1. In2Al2GaSb5 [C2]: PBE volume 32.8 Å³ per atom
2. Ca2H3AsO6 [P-62m]: GW (G0W0@PBE) calculated band gap 3.02 eV
3. Sr3ZrTi2O9 [P4/mmm], +1.6% biaxial strain in the (001) plane: rigid-ion Morse (force field) energy relative to the unstrained cell 6.606 meV/atom, mean in-plane stress, positive in tension 4.941 GPa
4. CuAu-type In₀.₅Ga₀.₅As: LDA lowest optical phonon at the zone centre (negative if imaginary) 59.26 cm⁻¹
5. ZrGeO₄ [Cmmm], at 3 GPa: PBEsol static dielectric constant 23.4
6. ZrZnSb₂ [R3m]: PBEsol volume 31.2 Å³ per atom
7. GeSiO4 [C2], at 3 GPa: PBE mean electron effective mass 0.56 electron masses
8. LiICl2 [R-3m]: PBE+D3(BJ) lattice constant a 6.683 Å, lattice constant c 9.622 Å, density 2.741 g/cm³, mean distance to the nearest neighbour 2.332 Å, shortest distance from Li to its first shell of neighbours 2.258 Å, longest distance from Li to its first shell of neighbours 2.258 Å
9. FeMnCsF₆ [Imma]: PBE+U largest spin moment on one atom 4.650 μB
10. Pb₃Si [P4̄m2]: PBEsol density 7.684 g/cm³, mean distance to the nearest neighbour 2.783 Å, lattice constant a 4.562 Å, mean distance from the Pb site to its 4 nearest neighbours 2.880 Å
11. ordered Ba₀.₅Sr₀.₅TiO₃ [P4/mmm]: LDA (remark: doubtful) hole mass (harmonic mean over directions) 1.100 m_e
12. GaIn₂Se₂S₂ [P3m1]: r2SCAN+D3(BJ) volume 25.5 Å³ per atom
13. TiAs [Fm3̄m]: AM05 calculated band gap 0.00 eV [experimental value: TiAs (P63/mmc): band gap = 0 eV (metallic, no gap)]
14. WMoN2 [Pmm2], +1.5% uniaxial strain along [010], other dimensions held: r²SCAN mean distance to the nearest neighbour 2.182 Å, shortest distance from W to its first shell of neighbours 2.162 Å, longest distance from W to its first shell of neighbours 2.209 Å
15. BiTaTe4 [P-6m2]: rev-vdW-DF2 density of states within about 0.2 eV of the Fermi level 0.896 states/eV per atom
16. TiTaO4 [Cmmm]: PBEsol density of states within about 0.2 eV of the Fermi level 0.509 states/eV per atom, spin polarisation near the Fermi level 59.15 %, largest spin moment on one atom 0.611 μB
17. ordered Cd₀.₅Zn₀.₅O [R3m], +1% biaxial strain in the (0001) plane: PBE lattice constant a 3.462 Å, lattice constant c 17.08 Å, density 5.894 g/cm³, mean distance to the nearest neighbour 2.055 Å, shortest distance from Cd to its first shell of neighbours 2.196 Å, longest distance from Cd to its first shell of neighbours 2.233 Å
18. cubic K3Bi [Fm-3m]: PET-MAD-S 1.6 (machine-learned potential) volume 39.5 Å³ per atom [experimental value: K3Bi (P63/mmc): volume = 45.17 Å³/atom (diffraction)]
19. Ni₃Si [Pm3̄m], -1% biaxial strain in the (001) plane: WC mean Fermi velocity 1.706 10⁵ m/s
20. MgNiCr4O8 [F-43m], +2.4% biaxial strain in the (111) plane: PBE (remark: doubtful) density of states within about 0.4 eV of the Fermi level 0.501 states/eV per atom, spin polarisation near the Fermi level 21.86 %
21. BiFeO3 [P4mm], at 2 GPa: rev-vdW-DF2 volume 12.8 Å³ per atom [experimental value: BiFeO3 (R3c) at ambient pressure: volume = 12.36 Å³/atom (296 K, diffraction)]
22. NbMoS4 [P-6m2], +1% uniaxial strain along [11-20]: PBEsol calculated band gap 0.00 eV
23. PtRuMn₆N₂ [P4/mmm]: MACE-MPA-0 (machine-learned potential) elastic constant C44 114.5 GPa
24. high quartz (SiO₂): HSE06@PBE calculated smallest direct gap 7.727 eV [experimental value: SiO2 (P42/mnm): optical gap = 8.75 eV (single crystal, 290 K, optical absorption threshold)]
25. Ta₃Al₃As₈ [P6̄]: PBEsol density of states within about 0.4 eV of the Fermi level 0.371 states/eV per atom
26. ordered In₀.₂Ga₀.₄Al₀.₄As [Cm]: r2SCAN+D3(BJ) calculated smallest direct gap 1.277 eV
27. Ca₄Cd₄As₃PCl₄ [P6̄m2], +1% biaxial strain in the (0001) plane, other dimensions held: PBE mean distance to the nearest neighbour 2.715 Å, shortest distance from P to its first shell of neighbours 2.664 Å, longest distance from P to its first shell of neighbours 2.664 Å
28. SnFeBa₂O₆ [P4/mmm], -1.5% uniaxial strain along [001]: PBE net magnetic moment 0.37 μB per atom
29. FeLiS₂ [P3̄m1]: SCAN largest spin moment on one atom 0.992 μB
30. HgCd3S2Se2 [P3m1], +3% biaxial strain in the (0001) plane, other dimensions held: PBEsol energy relative to the unstrained cell 16.66 meV/atom, mean in-plane stress, positive in tension 3.329 GPa
31. WMoO6 [P21], -0.75% uniaxial strain along [010]: HSE06@PBE calculated band gap 3.11 eV
32. 8H-ZnS: mBJ hole mass (harmonic mean over directions) 0.597 m_e [experimental value: ZnS (phase not stated): hole mass = 0.58 m_e]